First-principles data

Crystal	Symmetry	System	Theory	Remark	Result	expt.
tetragonal SiO2	I-42d	-	PBEsol	-	mean electronic relative permittivity 2.238; long-wavelength refractive index (mean over directions) 1.496; birefringence (extraordinary less ordinary index) 0.003	SiO2 (amorphous): electronic permittivity 2.13, refractive index 1.46 (glass); SiO2 (quartz, P3121): size of the birefringence 0.009 (amethyst quartz)
rhombohedral La2CaSnO6	R-3	-	HSE06+BSE	doubtful	binding energy of the lowest direct exciton 0.943 eV; energy of the lowest bright exciton 5.227 eV; refractive index at 589 nm with excitons 2.063	-
monoclinic ordered InSe0.5S0.5	P2/m	-	LDA	doubtful: it relaxed to a cell whose proportions differ from the given one's by over 8%	bulk modulus 39 GPa	-
rock-salt CdS	-	+0.5% equibiaxial strain in (110)	MACE-MPA-0 (machine-learned potential)	-	volume 21.0 Å³ per atom	unstrained CdS (F-43m): volume 24.81 Å³/atom (diffraction)
tetragonal TiTaSi	I4/mmm	-	HSE06	-	computed band gap 0.00 eV	-
ZnTiO3	Cmc21	+1.5% uniaxial strain along [010]	PBEsol	-	lowest optical phonon at the zone centre (negative if imaginary) 31.50 cm⁻¹; mean electronic relative permittivity 6.088; long-wavelength refractive index (mean over directions) 2.467	-
trigonal ordered Hg0.125Zn0.875S0.75Te0.25	P3m1	-	PET-OMat-S+D3(BJ) (machine-learned potential)	-	elastic constant C44 21.18 GPa; Poisson's ratio (Hill average) 0.321; longitudinal speed of sound in a polycrystal 4.309 km/s; transverse speed of sound in a polycrystal 2.211 km/s; elastic Debye temperature 261.9 K	-
monoclinic PdPt3Ag2S6	C2/m	-	TPSSh	-	energy of mixing from Pd2AgS3 and Pt2AgS3 in the P-3m1 structure -5.560 meV/atom	-
La2SeS3	Imm2	-	r2SCAN	-	volume 27.3 Å³ per atom	-
monoclinic ordered Mg0.5Cd1.5Rh2Ge	Cm	-	WC	doubtful: it includes the strain energy of another functional's geometry	energy of mixing from Mg2Rh2Ge and Cd2Rh2Ge in the Immm structure -5.949 meV/atom	-
CaCdSn3O8	Cm	-	r2SCAN	-	computed band gap 2.59 eV	-
W2Se3Te	P-6m2	-	PET-OMAD-S+D3(BJ) (machine-learned potential)	-	shear modulus (Hill average) 49.13 GPa; Young's modulus (Hill average) 120.1 GPa; elastic constant C11 196.6 GPa; elastic constant C12 49.05 GPa; elastic constant C13 25.26 GPa; elastic constant C33 98.65 GPa	-